First-principles data

We ran SevenNet-l3i5 (machine-learned potential) on Hf6ZrTiN2 [P4/mmm, #123] and found that its V/N is 18.2 A^3/atom.

We ran HSE06+D3(BJ) on C4H8N10O8 [P-1, #2] (+1.5% biaxial strain in the (001) plane) and found that its computed energy gap is 3.73 eV.

When C16H10ZnN4O2 [P-1, #2] is calculated with MACE-MPA-0+D3(BJ) (machine-learned potential) (remark: doubtful: it relaxed to a cell whose proportions differ from the given one's by over 8%), the V/N is 10.3 A^3/atom.

We ran B3PW91 on C10H10AuN2Te8 [P-1] (remark: doubtful) and found that its computed energy gap is 0.39 eV.

We ran MACE-MPA-0 (machine-learned potential) on InAlB2As4 [I-42m, #121] (remark: without LO-TO splitting) and found that its maximum zone-center phonon frequency (no LO-TO splitting) is 390 cm-1.

We ran DFT (r2SCAN) on Ga5AlN3P3 [P3m1, #156] and found that its volumetric mass density is 4.575 g/cc, its mean NN distance is 2.067 Å, its a-axis lattice constant is 3.497 Å, its unit-cell edge length c is 17.49 Å and its mean distance d_avg of the 4 nearest atoms from the P site is 2.275 Å.

When C4H4N8 [P21/c] (at 0.5 GPa) is calculated with BEEF-vdW, the electron effective mass m* is 1.87 mₑ.

When AlGaTe2 [Cm] is calculated with r²SCAN0, the computed energy gap is 2.22 eV.

When IrAgCu2Al4 [P3m1, #156] (+1.6% uniaxial strain along [0001]) is calculated with DFT (r2SCAN), the a-axis lattice constant is 4.183 Å, the unit-cell edge length c is 7.969 Å, the volumetric mass density is 7.360 g/cc, the mean NN distance is 2.539 Å, the shortest bond length from Cu to its first coordination sphere is 2.504 Å and the longest Cu–X distance (X = first-shell neighbor) is 3.267 Å.

We ran DFT (r2SCAN) on Mn2Ru5RhGa4 [Cm, #8] (+3% biaxial strain in the (010) plane, other dimensions held) (remark: not the ground state) and found that its net spin moment is 0.49 Bohr magnetons per atom.

When InAlSb2 [R3m, #160] (+2% biaxial strain in the (0001) plane) is calculated with DFT (r2SCAN), the V/N is 33.2 A^3/atom.

We ran r²SCAN+SOC on Mg5Cd [Amm2, #38] and found that its formation energy per atom is -0.04 eV atom⁻¹.

We ran BEEF-vdW on Nb2GaC MAX phase [P63/mmc, #194] (-1% uniaxial strain along [0001]) and found that its N(E) within ~0.2 eV of EF is 0.450 states/eV per atom, its strain energy per atom is 0.905 meV per atom and its axial stress under uniaxial loading (tensile positive) is -1.979 GPa.

We ran r²SCAN+rVV10 on Ti6IrGa2 [P-62m, #189] and found that its V/N is 16.3 A^3/atom.

When Ta2Nb2VC5 [R3m] (-0.75% biaxial strain in the (0001) plane) is calculated with DFT-PBEsol, the N(E) within ~0.2 eV of EF is 0.383 states/eV per atom and the ⟨σ∥⟩ (tension positive) is -4.641 GPa.

When α-Zn3P2 [P42/nmc] is calculated with DFT (r2SCAN), the reciprocal of the direction-averaged inverse hole effective mass is 0.238 mₑ.

We ran LAK on antiperovskite Sc3InN [Pm-3m] (at 3 GPa) and found that its computed energy gap is 0.00 eV.

When WPSe5 [C2/c, #15] is calculated with PET-MAD-S 1.6 (machine-learned potential), the lowest ω_opt(Γ) (< 0 if imaginary) is 51.49 cm-1.

When Fe3Pd2Ni [C2/m, #12] (at 9 GPa) is calculated with DFT-PBEsol, the a-axis lattice constant is 12.66 Å, the b-axis length is 2.571 Å, the unit-cell edge length c is 4.445 Å, the volumetric mass density is 10.13 g/cc, the mean NN distance is 2.502 Å and the mean distance d_avg of the 12 nearest atoms from the Pd site is 2.583 Å.

We ran PET-MAD-S 1.6 (machine-learned potential) on Ru2B3 [P63/mmc] (+1% biaxial strain in the (11-20) plane) and found that its V/N is 9.5 A^3/atom. Experiment gives unstrained Ru2B3 (P63/mmc) a volume of 9.36 Å³/atom (diffraction).

When Sr2MnO3 [C2/c, #15] (-2% biaxial strain in the (001) plane) is calculated with DFT (r2SCAN) (remark: not the ground state), the a-axis lattice constant is 5.534 Å, the b-axis length is 10.87 Å, the unit-cell edge length c is 12.24 Å, the volumetric mass density is 5.034 g/cc, the mean NN distance is 2.144 Å and the shortest bond length from Sr to its first coordination sphere is 2.419 Å.

We ran r²SCAN+D3(BJ) on C34H20F4O2 [P-1, #2] (at 1.5 GPa) and found that its V/N is 8.9 A^3/atom. As measured, C34H20F4O2 (P-1) at ambient pressure has a volume of 10.09 Å³/atom (93 K, diffraction).

We ran r²SCAN+D3(BJ) on C5H6N2O5 [P-1, #2] (at 3 GPa) and found that its electron effective mass m* is 3.18 mₑ.

When LaCuF6 [R-3m, #166] is calculated with DFT-PBEsol, the highest spin magnetic moment among all atomic sites is 1.067 μ_B.

When theta-Al2Cu [I4/mcm] is calculated with r²SCAN-L, the V/N is 14.4 A^3/atom. As measured, it has a volume of 14.96 Å³/atom (diffraction).

We ran PET-MAD-S 1.6+D3(BJ) (machine-learned potential) on demicheleite-(Br) (BiSBr) [Pnma] and found that its V/N is 27.5 A^3/atom. In the lab, BiSBr (Pnma) shows a volume of 26.00 Å³/atom (diffraction).

We ran DFT-PBEsol on CsBiTe2 [R3m, #160] (remark: doubtful) and found that its average high-frequency dielectric constant is 11.31 and its direction-averaged n(0) is 3.363.

We ran DFT-PBEsol on InSiGe2C3N [Pm, #6] (on the lattice of GaSiGe2C3N) and found that its electron effective mass m* is 0.37 mₑ.

When FeRh2Al [P4/mmm, #123] (on the lattice of FeRh2In) is calculated with DFT-PBEsol, the orbital magnetic moment of the most magnetic element is 0.055 μ_B.

When LiGaMn2O6 [R3, #146] (spins alternating (0001) planes) is calculated with PBEsol+SOC (remark: doubtful: it includes the strain energy of another functional's geometry), the E − EFM (FM-initialized reference) is -15.45 meV per Mn atom.

We ran SOGGA11 on Ti5Sn [Cmmm, #65] and found that its V/N is 18.8 A^3/atom.

We ran PET-OMat-S (machine-learned potential) on YScFe2CGe2 [Cm] and found that its V/N is 15.4 A^3/atom.